| formula | symmetry | case | theory | result | observed |
|---|---|---|---|---|---|
| Al4PAs3 | R3m | -3% biaxial strain in the (0001) plane | PBE0 | calculated band gap 2.5 eV | - |
| diamond (C) | - | - | r²SCAN | volume 6 Å³ per atom | volume 5.67 Å³/atom (323 K, diffraction) |